Formula  Symmetry  Case  Functional  Result  experiment
La3FeN4  Pmmm  -  r²SCAN  net magnetic moment μ 0.00 μB/atom  -
AgTaO3  R-3c  -  r2SCAN+rVV10  net magnetic moment μ 0.00 μB/atom  -
InKS2  R-3m  -  r²SCAN  r2SCAN starting-point direct band gap 2.97 eV  -
LuAl(BO3)2  R-3  temperature: 300, grain: 20  r²SCAN  maximum directional lattice thermal conductivity at 300 K from the Boltzmann transport equation with r2SCAN 13.48 W/(m·K); isotopically pure average lattice thermal conductivity at 300 K (r2SCAN, BTE) 12.95 W/(m·K); τ_4ph⁻¹/τ_tot⁻¹ for heat-carrying modes (r2SCAN-BTE, T = 300 K) 4 %; phonon mean free path at which the normalized cumulative κ_L reaches 0.5 (BTE with r2SCAN, T = 300 K) 87.6 nm  -
BaCaHN  R3m  -  PBE0  mean atomic volume 19.6 Å³ per atom  -
scheelite hafnium germanate  -  -  r2SCAN+rVV10  mean atomic volume 10.3 Å³ per atom  volume 10.34 Å³/atom (diffraction)
Li3PO2S2  P21/c  gap: G0W0  the Bethe-Salpeter equation (on r2SCAN's bands, from G0W0's gap)  theoretical lowest dipole-allowed excitonic transition energy (using the G_0W_0 gap) 5.21 eV  -
ordered InI0.5Br0.5  P4/mmm  -  HSE06  theoretical smallest direct gap 1.43 eV  -
SbSBr (antimony sulfobromide)  Pmmn  -  r2SCAN+D4  formation energy -0.41 eV per atom  -
huntite-type yttrium gallium borate  R32  -  r²SCAN  hydrostatic piezoelectric charge coefficient 0.0 pC/N; maximum shear piezoelectric coefficient 16.8 pC/N; maximum thickness-shear electromechanical coupling coefficient k² 11.9 %  -
Ag2Cl6Ti  P-31m  -  r2SCAN+rVV10  net magnetic moment μ 0.00 μB/atom  -
ordered Rb0.5Na0.5F  R-3m  -  r2SCAN+rVV10  density ρ 3.70 g cm⁻³; decomposition energy (negative if stable) 68 meV per atom; cohesive energy E_c 3.81 eV per atom  -
CoIn5Yb  P4/mmm  -  r²SCAN  mean atomic volume 21.9 Å³ per atom  volume 22.07 Å³/atom (diffraction)
AgCuSe2  P-4m2  -  r²SCAN  density ρ 6.01 g cm⁻³; decomposition energy (negative if stable) 77 meV per atom; cohesive energy E_c 3.03 eV per atom; density of states at the Fermi energy 0.65 per eV per atom  -
Bi2I2Mg  R-3m  temperature: 300, bands: hse06, doping: 19  Boltzmann transport with scattering in proportion to the density of states (r2SCAN's bands fitted to HSE06's, with spin-orbit coupling)  Seebeck coefficient at 300 K and an electron concentration of 10¹⁹ cm⁻³ (scattering rate proportional to the DOS) -140 uV/K; thermopower at 300 K for 10¹⁹ cm⁻³ hole doping with a scattering rate proportional to the density of states 141 uV/K  -
Ca2Ge (dicalcium germanide)  P6_3/mmc  -  r2SCAN+rVV10  mean atomic volume 26.0 Å³ per atom  Ca2Ge (P63mc): volume 31.39 Å³/atom (diffraction)
PbS2Zr  P6_3/mmc  -  PBEsol  formation energy -1.19 eV per atom  -
InN3Ti4  P6_3/mmc  -  r²SCAN  density ρ 6.12 g cm⁻³; decomposition energy (negative if stable) -14 meV per atom; cohesive energy E_c 6.03 eV per atom; density of states at the Fermi energy 0.23 per eV per atom  -
BaCl4Cs2  I-42d  -  r2SCAN+rVV10  mean atomic volume 33.5 Å³ per atom  -
KPd3Bi4  P-3m1  -  PBEsol  intrinsic (phonon-limited) resistivity along the easy transport direction at 300 K 24.84 μΩ·cm; maximum-to-minimum directional resistivity ratio 4.90; Ziman resistivity ρ_e-ph at T = 77 K 7.66 μΩ·cm; temperature coefficient of the phonon-limited resistivity at 300 K 0.34 % per K; Drude scattering time τ at 300 K 9.0 fs; ħω_p (PBEsol) 4.01 eV  -
NaCa2MgPd2Cd4  P4/mbm  -  r2SCAN, from the optical spectrum  ħω_p (Drude) 4.51 eV  -
L21 GaNi2Zr  -  -  r²SCAN  density ρ 8.30 g cm⁻³; cohesive energy E_c 5.00 eV per atom; density of states at the Fermi energy 0.80 per eV per atom  -
KLiO2Zn  P3m1  -  DD-r2SCANH with spin-orbit coupling  minimum direct energy gap less the fundamental gap with the dielectric-dependent hybrid DD-r²SCANH 0.00 eV  -
AsCaK  P4/nmm  -  r2SCAN+rVV10 with independent particles and r2SCAN+rVV10's gap, at long wavelengths  long-wavelength birefringence in the independent-particle approximation 0.049; zero-frequency IPA refractive index n(0) 2.42  -